Simulation summary

We ran an independent-particle absorption spectrum (r2SCAN, shifted to HSE06's gap) on AuSeO3 in P-1 and found that its calculated absorption onset relative to the band gap is 0.29 eV, its 589 nm birefringence is 0.431 and its refractive index at 589 nm is 2.25.

We ran an independent-particle absorption spectrum (r2SCAN, shifted to HSE06's gap) on Cd3Te2S in P3m1 and found that its calculated absorption onset relative to the band gap is 0.09 eV, its 589 nm birefringence is 0.119 and its refractive index at 589 nm is 2.75.

When ScO2 in C2/m is calculated with an independent-particle absorption spectrum (r2SCAN, shifted to HSE06's gap), the calculated absorption onset relative to the band gap is 0.18 eV, the 589 nm birefringence is 0.183 and the refractive index at 589 nm is 2.05.

When TaLi7O6 in R3 (gap: HSE06, wavelength: 589, thickness: 500) is calculated with an independent-particle absorption spectrum (r2SCAN, shifted to HSE06's gap), the calculated absorption onset relative to the band gap is 0.23 eV, the refractive index at 589 nm is 1.81 and the 589 nm birefringence is 0.036.

We ran an independent-particle absorption spectrum (r2SCAN, shifted to HSE06's gap) on AsIO5 in Cc (gap: HSE06, wavelength: 589, thickness: 500) and found that its calculated absorption onset relative to the band gap is 0.01 eV, its refractive index at 589 nm is 2.02 and its 589 nm birefringence is 0.172.

When Al2MgGeN4 in Pmn21 (gap: HSE06, wavelength: 589, thickness: 500) is calculated with an independent-particle absorption spectrum (r2SCAN, shifted to HSE06's gap), the calculated absorption onset relative to the band gap is 0.07 eV, the refractive index at 589 nm is 2.08 and the 589 nm birefringence is 0.033.

We ran an independent-particle absorption spectrum (r2SCAN, shifted to HSE06's gap) on Sr2GeO4 in P21/c and found that its calculated absorption onset relative to the band gap is 0.35 eV, its 589 nm birefringence is 0.025 and its refractive index at 589 nm is 1.78.

We ran an independent-particle absorption spectrum (r2SCAN, shifted to HSE06's gap) on β-Ti4Bi2O11 and found that its calculated absorption onset relative to the band gap is 0.65 eV, its 589 nm birefringence is 0.130 and its refractive index at 589 nm is 2.44.

We ran an independent-particle absorption spectrum (r2SCAN, shifted to HSE06's gap) on Y2Pt2O7 in Fd-3m (gap: HSE06, wavelength: 275, thickness: 500) and found that its calculated absorption onset relative to the band gap is 0.58 eV, its refractive index at 275 nm is 3.12 and its 275 nm birefringence is 0.000.

When Ag2Al2TeSe3 in C2 is calculated with an independent-particle absorption spectrum (r2SCAN, shifted to HSE06's gap), the calculated absorption onset relative to the band gap is 0.18 eV, the 589 nm birefringence is 0.067 and the refractive index at 589 nm is 2.72.

When Ga2Al4O9 in C2/m is calculated with an independent-particle absorption spectrum (r2SCAN, shifted to HSE06's gap), the calculated absorption onset relative to the band gap is 0.17 eV, the 589 nm birefringence is 0.016 and the refractive index at 589 nm is 1.75.

We ran an independent-particle absorption spectrum (r2SCAN+U, shifted to HSE06's gap) on Nb6Mn3O11 in P-3m1 (gap: HSE06, wavelength: 589, thickness: 500) and found that its calculated absorption onset relative to the band gap is 0.39 eV, its refractive index at 589 nm is 3.11 and its 589 nm birefringence is 0.167.

As measured, MoTe2 (P63/mmc) has a size of the birefringence of 1.54 (roughly, negative, for light of 1,550 nm, by spectroscopic ellipsometry, on exfoliated multilayer flakes) and a refractive index of 4.84 (2H, at 1550 nm, in the basal plane, spectroscopic ellipsometry). We ran an independent-particle absorption spectrum (r2SCAN, shifted to HSE06's gap) on MoTe2 in P63/mmc and found that its calculated absorption onset relative to the band gap is 0.59 eV, its 589 nm birefringence is 0.484 and its refractive index at 589 nm is 5.10.

We ran r2SCAN+U on Gd4Mo4O11 in Pbam and found that its calculated absorption onset relative to the band gap is 0.30 eV, its 589 nm birefringence is 0.217 and its refractive index at 589 nm is 2.68.

When Zn4MgTe5 in I-4 (gap: own, wavelength: 1550, thickness: 500) is calculated with r2SCAN, the calculated absorption onset relative to the band gap is 0.04 eV, the calculated Kane energy EP of the lowest direct interband transition is 14.35 eV, the refractive index at 1550 nm is 2.68 and the 1550 nm birefringence is 0.001.

Experimentally, ZnS (sphalerite, F-43m) has a refractive index of 2.35 (at 589 nm). Experimentally, ZnS (wurtzite, P63mc) has a size of the birefringence of 0.004 (single crystal, at 1400 nm). We ran an independent-particle absorption spectrum (r2SCAN, shifted to G0W0's gap) on wurtzite ZnS (gap: G0W0, wavelength: 589, thickness: 500) and found that its calculated absorption onset relative to the band gap is 0.04 eV, its refractive index at 589 nm is 2.32 and its 589 nm birefringence is 0.017.

Measurements on Sc2O3 (cubic, Ia-3) find a refractive index of 1.9943 (at 589 nm). When Sc2O3 in R-3c is calculated with an independent-particle absorption spectrum (r2SCAN, shifted to HSE06's gap), the calculated absorption onset relative to the band gap is 0.15 eV, the 589 nm birefringence is 0.068 and the refractive index at 589 nm is 2.03.

When AlCuS2 (I-42d) is measured, the refractive index is 2.4 (chalcopyrite). When chalcopyrite AlCuS2 (gap: HSE06, wavelength: 589, thickness: 500) is calculated with an independent-particle absorption spectrum (r2SCAN, shifted to HSE06's gap), the calculated absorption onset relative to the band gap is 0.21 eV, the refractive index at 589 nm is 2.46 and the 589 nm birefringence is 0.022.

We ran an independent-particle absorption spectrum (r2SCAN+rVV10, shifted to HSE06's gap) on Sn3SrTe4 in R-3m and found that its calculated absorption onset relative to the band gap is 0.26 eV, its 589 nm birefringence is 1.062 and its refractive index at 589 nm is 4.94.

We ran an independent-particle absorption spectrum (r2SCAN, shifted to HSE06's gap) on Sc2Ba3F12 in P4/mbm (gap: HSE06, wavelength: 589, thickness: 500) and found that its calculated absorption onset relative to the band gap is 0.15 eV, its refractive index at 589 nm is 1.56 and its 589 nm birefringence is 0.008.

We ran an independent-particle absorption spectrum (r2SCAN, shifted to HSE06's gap) on W2Ag3Na3O6F6 in R-3 and found that its calculated absorption onset relative to the band gap is 0.39 eV, its 589 nm birefringence is 0.174 and its refractive index at 589 nm is 1.90.

When RhAgK2Br6 in P-3m1 is calculated with an independent-particle absorption spectrum (r2SCAN+rVV10, shifted to HSE06's gap), the calculated absorption onset relative to the band gap is 0.22 eV, the 589 nm birefringence is 0.030 and the refractive index at 589 nm is 2.11.

We ran an independent-particle absorption spectrum (r2SCAN, shifted to HSE06's gap) on TaCsSBr4 in C2 and found that its calculated absorption onset relative to the band gap is 0.23 eV, its 589 nm birefringence is 0.089 and its refractive index at 589 nm is 2.08.

We ran an independent-particle absorption spectrum (r2SCAN, shifted to HSE06's gap) on Ta7BiO19 in P-6c2 and found that its calculated absorption onset relative to the band gap is 0.08 eV, its 589 nm birefringence is 0.058 and its refractive index at 589 nm is 2.30.

We ran an independent-particle absorption spectrum (r2SCAN+rVV10, shifted to HSE06's gap) on TaCu3TeS3 in R3m and found that its calculated absorption onset relative to the band gap is 0.62 eV, its 589 nm birefringence is 0.130 and its refractive index at 589 nm is 2.88.

We ran an independent-particle absorption spectrum (r2SCAN, shifted to HSE06's gap) on RaTiO3 in Amm2 and found that its calculated absorption onset relative to the band gap is 0.49 eV, its 589 nm birefringence is 0.110 and its refractive index at 589 nm is 2.22.

We ran an independent-particle absorption spectrum (r2SCAN, shifted to HSE06's gap) on InSe2 in C2/m and found that its calculated absorption onset relative to the band gap is 0.77 eV, its 589 nm birefringence is 0.481 and its refractive index at 589 nm is 3.79.

When ScYSrTe4 in P2/m is calculated with an independent-particle absorption spectrum (r2SCAN, shifted to HSE06's gap), the calculated absorption onset relative to the band gap is 0.91 eV, the 589 nm birefringence is 1.124 and the refractive index at 589 nm is 3.56.

When Zr2HfN4 in Pnma is calculated with an independent-particle absorption spectrum (r2SCAN, shifted to HSE06's gap), the calculated absorption onset relative to the band gap is 0.33 eV, the 589 nm birefringence is 0.193 and the refractive index at 589 nm is 3.20.

We ran an independent-particle absorption spectrum (r2SCAN, shifted to HSE06's gap) on ScSb3Te6 in R-3m and found that its calculated absorption onset relative to the band gap is 0.36 eV, its 589 nm birefringence is 1.559 and its refractive index at 589 nm is 5.84.

We ran an independent-particle absorption spectrum (r2SCAN+rVV10, shifted to HSE06's gap) on InKTe2 in I-42d and found that its calculated absorption onset relative to the band gap is 0.19 eV.

We ran an independent-particle absorption spectrum (r2SCAN, shifted to G0W0's gap) on GeSi3 in P-4m2 and found that its calculated absorption onset relative to the band gap is 1.87 eV, its 589 nm birefringence is 0.007 and its refractive index at 589 nm is 3.76.